First-principles data

hybrid DFT (HSE06) gives CsTlBi₂S₄ in R-3m, #166 a computed band gap of 1.22 eV.

DFT (r2SCAN) predicts that Na2Ca(CO3)2 in R-3 (temperature: 300) has a κL along the highest-κ direction at 300 K (r2SCAN, BTE) of 1.78 W/m·K, a smallest principal value of the lattice thermal conductivity tensor at 300 K from the Boltzmann transport equation with r²SCAN of 1.75 W/m·K, a ratio of κL in the most conductive direction to that in the least conductive at 300 K (Boltzmann transport, r²SCAN) of 1.02, a r2SCAN-BTE orientationally averaged lattice thermal conductivity at 300 K in the isotopically pure limit of 1.78 W/m·K, a mean relative phonon linewidth at 300 K (BTE, r2SCAN) of 7.6 % and a κ-weighted median phonon MFP (r2SCAN, BTE, 300 K) of 6.1 nm.

r2SCAN+D4, averaged at 300 K gives HfNbHS₄ in P3m1, #156 an average hole effective mass of 0.45 mₑ.

DFT (r2SCAN) predicts that tantalum disilicide (TaSi₂) in I4/mmm, #139 has a volume per atom of 14.5 Å^3/atom. Experimentally, TaSi2 (P6422) has a volume of 14.47 Å³/atom (diffraction).

r2SCAN+rVV10, for the best-conducting or the mean polarisation predicts that Zr₂Pb₂C in P-3m1, #164 has a lowest plasmon resonance energy (max-conductivity or avg. polarization) of 15.16 eV.

hybrid DFT (HSE06) predicts that ordered Na₀.₅Li₂.₅Sb in P4/mmm, #123 has a computed smallest valence-to-conduction band separation at the same k-point of 1.18 eV and a computed SOC-corrected band gap of 0.80 eV.

r2SCAN+rVV10 gives KNa₂Cu₃P₂ in R-3m, #166 a net magnetization of 0.00 μB per atom.

DFT (r2SCAN) gives SbSeCl in Pnma, #62 a minimum directional electron effective mass of 0.26 mₑ, a heaviest principal electron mass of 0.83 mₑ, a m*_DOS,e of 1.19 mₑ, a vertical energy gap from the conduction band edge to the next band up of 0.46 eV, a minimum interband spacing to the next-higher band over near-edge electron states of 0.05 eV and an effective hole mass mh* along the direction of smallest mass of 0.62 mₑ.

PBEsol with the coupling to phonons predicts that ScAl7 in Fm-3m has a Sommerfeld coefficient of 15.28 mJ/(mol K²).

DFT (r2SCAN) predicts that Pt₃AuB in P-62m, #189 has a volume per atom of 14.3 Å^3/atom.

r2SCAN+rVV10 predicts that titanium(II) telluride (TiTe) in P4/nmm, #129 has a volumetric mass density of 6.44 g/cm³, an E_coh of 4.50 eV atom⁻¹ and an electronic density of states at the Fermi level N(EF) of 0.467 per eV per atom.

r2SCAN+rVV10 gives PdPtP₄ in P2₁/c, #14 a volume per atom of 16.7 Å^3/atom.

DFT (PBEsol) gives Pt₂InAs in P-6m2, #187 a resistivity of a square wire of width 8 nm at 300 K of 23.2 μΩ·cm.

r2SCAN+rVV10 gives RaAuO₂ in P4/mmm, #123 a volume per atom of 17.7 Å^3/atom.

DFT (r2SCAN) predicts that TcPtB in R-3m, #166 has a net magnetization of 0.00 μB per atom.

PET-OMAD, anharmonic (SCPH), static frequency at 300 K (on a structure that the potential relaxed and DFT didn't) predicts that RbSeO₂F in Pc, #7 (temperature: 300) has a static frequency of the lowest Γ-point optical phonon at 300 K from SCPH with a machine-learned potential of 40 cm⁻¹.